DFT results

With PBEsol, we obtain for Cd12Ge17B8O58 in P-4 a cell volume per atom of 11.1 Å^3/atom. Measurements on Cd12Ge17B8O58 (P-4) find a volume of 11.02 Å³/atom (293 K, diffraction).

With r2SCAN+D3, we obtain for Li2Mo2O11Se2 in Pmn21 a cell volume per atom of 12.8 Å^3/atom.

With rVV10, we obtain for rock-salt EuSe in Fm-3m a theoretical VBM–CBM gap of 0.00 eV. Experimentally, EuSe (Fm-3m) has an optical gap of 1.85 eV (NaCl structure, 300 K, absorption edge, optical absorption).

With PET-OMat (a learned potential that was trained on PBE), at its own relaxed structure and not DFT's, we obtain for CoSc2 in I4/mcm a cell volume per atom of 18.7 Å^3/atom. Experiment gives it a volume of 19.04 Å³/atom (diffraction).

Calculations on CrB-type yttrium monosilicide with PET-MAD (a learned potential that was trained on r2SCAN), at its own relaxed structure and not DFT's yield a formation energy of -0.92 eV per atom. When it is measured, the formation enthalpy is -135 kJ/mol, or -0.698 eV/atom (298 K).

Calculations on tetragonal γ-lithium aluminium oxide with r²SCAN yield a longitudinal sound speed cl of 8.24 km s⁻¹, a shear wave velocity of 4.60 km s⁻¹ and a Debye temperature θD of 695 K. In the lab, LiAlO2 (phase not stated) shows a Debye temperature of 676 K (calorimetric, low-temperature heat capacity).

With BLYP, we obtain for CdMoTeO6 in P-421m an a of 5.410 angstrom and a c-axis lattice parameter of 9.900 angstrom. As measured, CdMoTeO6 (P-421m) has a = 5.284 Å (tetragonal).

With revPBE+D3, we obtain for alpha-BIBO a C33 of 125 GPa, a C44 of 19.9 GPa and a C66 of 72.2 GPa.

Calculations on body-centered cubic molybdenum with B3LYP yield a Debye temperature θD of 455 K. Measurements on it find a Debye temperature of 380 K (approximate value).

With r²SCAN, we obtain for CrSc3O6 in R-3 a spin moment at the Cr site of 2.43 μ_B.

Calculations on iron(III) oxychloride (FeOCl) in Pmmn with PBE0 yield a cell volume per atom of 18.4 Å^3/atom. Measurements on it find a volume of 16.47 Å³/atom (diffraction).

Calculations on Nb2Mg4O9 in P-3c1 with PBE0 yield a theoretical VBM–CBM gap of 6.14 eV.

Calculations on tetragonal BaO2 in I4/mmm with B3LYP yield a theoretical smallest direct band-gap energy Eg,dir of 4.27 eV.

With rVV10, we obtain for SrHI3O9 in P21/c a cell volume per atom of 15.1 Å^3/atom.

Calculations on BiAgP2S6 in P-1 (on the r2SCAN+rVV10 structure) with G0W0 from HSE06 yield a theoretical VBM–CBM gap of 2.25 eV. When it is measured, the band gap is 1.7 eV (powder, 295 K, diffuse reflectance).

With B3LYP, we obtain for BaV2O8Se in Pnma (on the r2SCAN structure) a theoretical VBM–CBM gap of 3.55 eV. In experiments on it, the band gap is 2.13 eV (powder, UV-vis diffuse reflectance).